First-principles data

PBEsol predicts that B4 zinc(II) oxide (biaxial ε_∥ = -2.4%, (101̄0) plane) has an average volume per atom of 11.5 Å^3/atom. As measured, unstrained ZnO (P63mc) has a volume of 11.90 Å³/atom (293 K, diffraction).
r2SCAN predicts that GeSi4C5 in Imm2 (remark: without LO-TO splitting) has a highest-frequency Γ mode without LO–TO splitting of 895 cm^-1.
r2SCAN predicts that VAu4 in I4/mmm (+3% biaxial strain in the (001) plane, other dimensions held) has a density of electronic states g(E) within roughly 0.2 eV on either side of the Fermi level of 0.666 states/eV per atom, a total energy per atom referenced to zero strain of 29.58 meV per atom and an average in-plane stress (tensile positive) of 8.684 GPa.
EAM (force field) gives Ta2Mo3W in Cmmm a polycrystalline transverse sound velocity of 2.715 km s⁻¹ and a Debye temperature from elastic wave velocities of 355.9 K.
LDA predicts that Zr₄Si₂CN in No. 164 has an average volume per atom of 15.2 Å^3/atom.
HSE06 gives barium triselenide (BaSe₃) in No. 113 (P = 1.5 GPa) a computed band gap of 1.95 eV. Experimentally, BaSe3 (P-421m) at ambient pressure has a band gap of 1.6 eV (powder, optical absorption edge).
r2SCAN gives WMoRh₂ in No. 139 a basal-plane resistivity due to electron-phonon scattering at room temperature of 7.113 μΩ-cm, a phonon resistivity ρ_ph parallel to c at room temperature of 6.732 μΩ-cm, an EPC constant λ of 0.336 and an electronic mean free path ℓ at room temperature of 13.48 nm.
rMGGAC predicts that NaAgGa2O4 in R-3m (1 + 1 superlattice) has a strong-absorption edge at α = 10 × 10⁴ cm⁻¹ of 3.483 eV, a reflectivity R(λ = 589 nm) of 14.19 %, a real part of the complex refractive index at 589 nm of 2.208, an extinction coefficient at 589 nm of 0.018, a real part of the complex refractive index at 193 nm of 1.294 and an extinction coefficient at 193 nm of 0.620.
GFN1-xTB (tight binding) predicts that ZrIr₇ in No. 225 has an average volume per atom of 16.4 Å^3/atom.
PBEsol gives Ru2CoCu in R-3m (remark: without LO-TO splitting) a highest-frequency Γ mode without LO–TO splitting of 273 cm^-1.
HSE06 predicts that CsNaSn2Cl6 in R3 has a computed band gap of 3.93 eV.
BEEF-vdW predicts that Hg3Zn2Te5 in I-4m2 (+1.2% uniaxial strain along [001]) has an average volume per atom of 35.0 Å^3/atom.